Simulation summary

GGA-PBEsol gives rhombohedral lithium nitrate (LiNO₃) (#167) (+1% uniaxial strain along [1-100]) a lattice constant a of 4.721 Å, a lattice constant c of 14.86 Å, a density of 2.410 g/cm³, a mean distance to the nearest neighbour of 1.434 Å, a shortest distance from N to its first shell of neighbours of 1.261 Å and a longest distance from N to its first shell of neighbours of 1.261 Å. When unstrained LiNO3 (R-3c) is measured, a = 4.692, c = 15.22 Å and the density is 2.38 g/cm³ (298 K).
vdW-DF2 gives triclinic C₇H₈N₂O₂ (#2) a volume of 9.7 Å³ per atom. In experiments on C7H8N2O2 (P-1), the volume is 10.10 Å³/atom (223 K, diffraction).
GGA-PBEsol gives tetragonal Ir₂Cu₂Al₃ (#107) a formation energy of -0.52 eV per atom.
HSE06 predicts that tetragonal LaRhAl₄Si₂ (#123) has a calculated band gap of 0.00 eV.
r²SCAN+rVV10 gives AuAg2SnBi (P3m1) a density of states within about 0.2 eV of the Fermi level of 0.414 states/eV per atom.
GGA-PBEsol predicts that Pt3Se4 (C2/m) has an elastic Debye temperature of 176.6 K.
r²SCAN predicts that KNaSe (P4/nmm) has a formation energy of -1.31 eV per atom.
MS0 predicts that monoclinic Ga₂As₂Se₃Te₃ (#10) (+1% uniaxial strain along [010]) has a calculated band gap of 0.00 eV.
GGA-PBEsol gives cubic NaAc₂FeO₆ (#225) (remark: not the ground state) a bulk modulus of 149 GPa.
r²SCAN gives ReCoSi (P-62m) (remark: doubtful: it includes the strain energy of another functional's geometry) a formation energy of -0.25 eV per atom.
GGA-PBEsol predicts that AgSnBi (P-43m) has a volume of 26.5 Å³ per atom.
r²SCAN gives trigonal tungsten semicarbide (W₂C) (#162) a refractive index at 589 nm of 3.359 and a refractive index at 193 nm of 2.212.
HSE06 predicts that rhombohedral KNa₂YCl₆ (#146) (+1.5% biaxial strain in the (0001) plane) has a volume of 29.3 Å³ per atom.
MACE-MPA-0 (machine-learned potential) predicts that AuCoS2 (P63/mmc) has an elastic constant C44 of 21.20 GPa, a Poisson's ratio (Hill average) of 0.352, a longitudinal speed of sound in a polycrystal of 4.131 km/s, a transverse speed of sound in a polycrystal of 1.974 km/s and an elastic Debye temperature of 256.1 K.
GGA-PBEsol gives TaCu3 (P-6m2) a density of 11.55 g/cm³, a mean distance to the nearest neighbour of 2.560 Å, a lattice constant a of 2.703 Å, a lattice constant c of 8.441 Å and a mean distance from the Cu site to its 12 nearest neighbours of 2.646 Å.
EAM (force field) predicts that cubic TiNi₄Au (#216) (at 7.5 GPa) has a volume of 12.4 Å³ per atom.
HISS predicts that SnHfMoS6 (P3m1) (at 6 GPa) has a density of states within about 0.2 eV of the Fermi level of 0.129 states/eV per atom.
SCAN gives Nb (Im-3m) (+3.6% shear strain between [110] and [001]) (remark: doubtful: the k-mesh, or the interpolation on it, may be too coarse) an energy relative to the unstrained cell of 0.995 meV/atom and a shear stress of 0.434 GPa.
r²SCAN predicts that VO2 (Fm-3m) has a density of 5.245 g/cm³, a mean distance to the nearest neighbour of 2.043 Å, a lattice constant a of 4.718 Å and a mean distance from the V site to its 8 nearest neighbours of 2.043 Å. In the lab, VO2 (P21/c) shows a density of 4.65 g/cm³.
GGA-PBEsol predicts that orthorhombic V₃Cr₅ (#65) has a formation energy of -0.08 eV per atom.
r²SCAN predicts that orthorhombic Sb₂O₂Se (#71) (at 0.5 GPa) has a longest distance from Se to its first shell of neighbours of 2.865 Å and a change in volume of -0.591 %.
LDA predicts that MgZn7O8 (P3m1) has a mean electron effective mass of 0.19 electron masses.
r²SCAN+D3(BJ) gives orthorhombic zirconium trisulphide (ZrS₃) (#63) (at 4.5 GPa) a volume of 19.5 Å³ per atom.
r²SCAN predicts that orthorhombic YAuOS (#67) (+2% biaxial strain in the (001) plane) has a mean electron effective mass of 0.82 electron masses.